First-principles data

| Compound | Space group | Method | Result | measured |
|---|---|---|---|---|
| orthorhombic LiBF4·H2O | Pnna | DFT-HSE06 | calculated least direct gap 9.42 eV; calculated band gap with spin-orbit coupling 9.42 eV | - |
| hexagonal lanthanum fluoride selenide | P63/mmc | DFT-HSE06 | calculated least direct gap 3.46 eV; calculated band gap with spin-orbit coupling 2.94 eV; calculated least direct gap with spin-orbit coupling 3.40 eV | LaSeF (P4/nmm): band gap = 2.3 eV (powder, diffuse reflectance), band gap = 2.2 eV |